Calculated properties

low quartz (SiO2) / Tersoff (force field) / volume 13.7 Å³ per atom; vs expt.: volume 12.56 Å³/atom (diffraction)
WZ GaAs(10-10) surface, 13.9 Å thick film / HSE06@PBE / calculated smallest direct gap 1.472 eV; vs expt.: bulk GaAs (zincblende, F-43m): band gap 1.4 eV